Calculated properties

## tetragonal BeZnSn<sub>2</sub>Sb<sub>4</sub> (I-4)
r²SCAN results
magnetic moment per atom: 0.00 μB per atom

## weberite-type Ca<sub>2</sub>Sb<sub>2</sub>O<sub>7</sub>
r²SCAN results
calculated bandgap: 2.73 eV
lab value: band gap 4.5 eV (orthorhombic, powder, UV-vis diffuse reflectance)

## orthorhombic La<sub>4</sub>Ga<sub>6</sub>O<sub>15</sub> (Ima2)
r²SCAN, for one domain at 0 K results
absolute value of the piezoelectric charge constant d<sub>33</sub> along the c axis: 0.0 pC/N

## tetragonal AgCuZnSiTe<sub>4</sub> (I-4)
r²SCAN results
average volume per atom: 28.1 Å³ per atom

## monoclinic Ta<sub>2</sub>S<sub>3</sub> (P2<sub>1</sub>/m)
r²SCAN+rVV10 results
average volume per atom: 17.5 Å³ per atom

## cubic ZnIn<sub>5</sub>O<sub>8</sub> (F-43m)
r²SCAN results
phonon-limited resistivity at 300 K along the most conductive direction (r2SCAN, with any spin-orbit correction): 25.77 μΩ-cm

## orthorhombic YScO<sub>3</sub> (Pnma), (121) facet
r²SCAN results
ionization potential: 6.41 eV

## tetragonal BeAl<sub>2</sub>SiN<sub>4</sub> (I-42m)
r²SCAN results
phononic thermal conductivity κ<sub>ph</sub> parallel to the crystallographic a axis at 300 K from the BTE at the r2SCAN level: 102.00 W/mK
b-axis κ<sub>l</sub> at T = 300 K obtained by solving the BTE with the r²SCAN functional: 102.00 W/mK
phonon thermal conductivity along the c axis at 300 K from r2SCAN Boltzmann transport calculations: 118.37 W/mK
phonon mean-free-path at a normalised accumulated thermal conductivity of 0.5 at 300 K (Peierls–Boltzmann equation, r²SCAN): 127.5 nm
isotopically pure average lattice thermal conductivity at 300 K (r2SCAN, BTE): 108.58 W/mK
proportion of heat-carrying phonon scattering due to four-phonon interactions in an r2SCAN BTE calculation at 300 K: 2.4 %

## monoclinic BaSn<sub>3</sub>S<sub>4</sub> (P2<sub>1</sub>/c), (210) facet
r²SCAN+rVV10 results
specific surface energy: 0.36 J/m²

## α-LiAlO<sub>2</sub>, (10-14) facet
r²SCAN results
ionization potential: 6.19 eV

## PtSbS (P213), compare: mixture
RPBE against the same mixture relaxed again results
E<sub>RPBE</sub>(compound) − E<sub>RPBE</sub>(competing-phase mixture): 41 meV per atom

## orthorhombic P<sub>4</sub>S<sub>3</sub> (Pnma)
HSE06+D3 results
calculated lowest direct bandgap: 2.83 eV
calculated density: 2.29 g/cm^3
decomposition energy (negative if stable): 23 meV per atom
lab value: P4S3 (phase not stated): density 2.03 g/cm³ (290 K, orthorhombic)

## orthorhombic Cd<sub>2</sub>ZnS<sub>3</sub> (Cmc2<sub>1</sub>)
HSE06 results
calculated lowest direct bandgap: 2.54 eV

## monoclinic PbTe<sub>3</sub> (P2<sub>1</sub>/m)
r²SCAN+rVV10 results
modulus of elasticity in shear: 14 GPa
elastic modulus (E): 34 GPa

## monoclinic SnV<sub>4</sub>O<sub>12</sub> (C2)
HSE06 results
calculated bandgap: 4.24 eV

## Ni21Ga2B6 (Fm-3m)
r²SCAN results
remark: the magnetic order is undecided
largest atom-resolved magnetic moment: 0.70 μ_B
net magnetization: 0.08 T
absolute value of the spin polarization at E<sub>F</sub>: 34 %
ferromagnetic stabilization energy relative to the lowest competing magnetic order: 16 meV per magnetic atom

## V-phase Sc<sub>2</sub>AlSi<sub>2</sub>
r²SCAN results
magnetic moment per atom: 0.00 μB per atom

## CaMg4Zn2 (P42/mnm)
isotropic Eliashberg theory in r²SCAN results
T<sub>c</sub> (isotropic Migdal–Eliashberg): 0.4 K

## defect chalcopyrite CdGa2S4 (I-4)
HSE06 results
calculated lowest direct bandgap: 3.30 eV
calculated energy gap including spin-orbit interaction: 3.28 eV
lab value: smallest direct gap 3.25 eV (thiogallate, 300 K, forbidden transition, optical), band gap 3.44 eV (defect chalcopyrite, 298 K)

## Mg3TeO6 (R-3)
r²SCAN results
low-frequency dielectric constant: 8.7

## rhombohedral Mn<sub>2</sub>FeTaO<sub>6</sub> (R3)
r²SCAN+U, with HSE06's ε∞ results
highest zone-centre phonon wavenumber with the longitudinal-optical (LO) correction: 750 cm⁻¹
highest principal index of refraction: 2.27

## V2WO8 (Cm)
r²SCAN results
average volume per atom: 13.0 Å³ per atom

## hexagonal LaPdCd (P-62m)
r²SCAN results
modulus of elasticity in shear: 24 GPa
elastic modulus (E): 66 GPa

## tetragonal AgCuMgSiTe<sub>4</sub> (I-4)
HSE06+D3 results
magnetic moment per atom: 0.00 μB per atom

## monoclinic PdSnAs (P2<sub>1</sub>/c), (010) facet
r²SCAN results
WF: 4.68 eV

## orthorhombic YAlO<sub>3</sub> (Pnma)
r²SCAN results
electron density-of-states effective mass: 3.47 m_0
valence-band DOS effective mass: 3.18 m_0
smallest vertical gap to the next band up among states near the conduction band edge: 0.10 eV
lightest principal electron mass: 1.14 m_0
largest principal value of the conduction-band effective mass tensor: 4.35 m_0
energy of the lowest opposite-spin conduction state above the conduction band minimum: 0.00 eV

## orthorhombic NbMoB (Cmcm)
anisotropic Eliashberg theory in r²SCAN results
r2SCAN superconducting critical temperature from the anisotropic Eliashberg equations with any spin–orbit coupling (SOC) correction applied: 0.0 K

## tetragonal Cu<sub>2</sub>MgGeTe<sub>4</sub> (I-42m)
r²SCAN results
lattice thermal conductivity along the most conductive direction at 300 K (r2SCAN): 6.81 W/mK

## orthorhombic Ba<sub>3</sub>Ga<sub>2</sub>Sb<sub>4</sub> (Pnma)
HSEsol results
calculated bandgap: 0.37 eV

## orthorhombic Na<sub>3</sub>CuO<sub>2</sub> (Ibam)
HSE06 results
calculated bandgap: 2.53 eV

## half-Heusler TiPdSn
derived from AMSET without the carriers' screening of phonons (r²SCAN's bands fitted to HSE06's, with spin-orbit coupling), and from the phonons' Boltzmann equation (r²SCAN) results
maximum p-type thermoelectric figure of merit at 600 K (κ<sub>L</sub> scaled from 300 K): 0.548

## tetragonal Fe<sub>4</sub>Pd<sub>5</sub> (I4/mmm)
r²SCAN results
average interband ε<sub>2</sub> from 800 to 2500 nm: 33.3
mean absorption cross section per unit volume of a small sphere in water at wavelengths from 700 to 1350 nm: 4.5 μm² per μm³
mean absorption cross section per unit volume of a small sphere in water at wavelengths from 400 to 700 nm: 13.6 μm² per μm³